ferroelectric lithium tantalate [R3c] by G0W0 with spin-orbit coupling => calculated band gap 5.8 eV; vs expt.: band gap = 4.7 eV
Zn<sub>3</sub>Ga<sub>2</sub>Se<sub>6</sub> [C2] by hybrid DFT (HSE06) => calculated band gap 2.2 eV
LiMg6CrO8 [P4/mmm] by hybrid DFT (HSE06) => calculated band gap 4.2 eV
CuBeGaSe<sub>3</sub> [C222<sub>1</sub>] by HSE06+D3 => calculated band gap 2.4 eV
strontium peroxide [Immm] by hybrid DFT (HSE06) => calculated band gap 4.2 eV
BiZrO<sub>4</sub> [P-1] by DD-r2SCANH with spin-orbit coupling => calculated band gap 3.0 eV
HgCd<sub>4</sub>Te<sub>5</sub> [I-4m2] by DD-RSH-CAM with spin-orbit coupling => calculated band gap 1.2 eV; vs expt.: HgCd4Te5 (alloy, F-43m): band gap = 1.05 eV (300 K, optical transmission)
AcAlO<sub>3</sub> [Pm-3m] by r2SCAN+rVV10 => calculated band gap 4.7 eV
Sn(PO<sub>4</sub>)F [Pnma] by DFT (r2SCAN) => calculated band gap 3.8 eV
nickel cobalt sulfide [Fd-3m] by hybrid DFT (HSE06) => calculated band gap 0.0 eV; vs expt.: band gap = 0 eV (spinel, metallic, no gap)
MgZn2S3 [Cmc21] by hybrid DFT (HSE06) => calculated band gap 3.8 eV
wurtzite boron phosphide [P6<sub>3</sub>mc] by hybrid DFT (HSE06) => calculated band gap 1.7 eV; vs expt.: BP (adamantine, F-43m): band gap = 2.0 eV (300 K)
cobalt tantalate [P4<sub>2</sub>/mnm] by DFT (r2SCAN) => calculated band gap 1.7 eV; vs expt.: optical gap = 3.22 eV (taking the gap as direct, at an unstated temperature, by diffuse reflectance, on a powder)
Sr3B2S6 [R-3c] by hybrid DFT (HSE06) => calculated band gap 3.6 eV
Mg<sub>3</sub>Ta<sub>2</sub>O<sub>8</sub> [R-3m], start: r²SCAN by GW (G₀W₀@r2SCAN) => calculated band gap 6.9 eV
NiSnP [Pbca] by DFT (r2SCAN) => calculated band gap 0.0 eV
Sn<sub>8</sub>Ge<sub>7</sub>VF<sub>48</sub> [Fmmm] by r2SCAN0 => calculated band gap 3.7 eV
Ga<sub>7</sub>Sn<sub>8</sub>MoF<sub>40</sub> [P-1] by hybrid DFT (HSE06) => calculated band gap 3.5 eV
La<sub>6</sub>ZnSb<sub>15</sub> [Imm2] by r2SCAN+rVV10 => calculated band gap 0.0 eV
double perovskite Ca<sub>2</sub>CrSbO<sub>6</sub> by r2SCAN+U => calculated band gap 2.3 eV
BaGa2O4 [P63] by hybrid DFT (HSE06) => calculated band gap 4.8 eV
HgCdTe2 [P-4m2] by hybrid DFT (HSE06) => calculated band gap 0.7 eV
CaCd<sub>7</sub>Zn<sub>8</sub>Te<sub>12</sub>Se<sub>4</sub> [P1], nonmagnetic calculation by HSEsol => calculated band gap 1.8 eV
NaLi2ScBr6 [C2] by TASK => calculated band gap 4.2 eV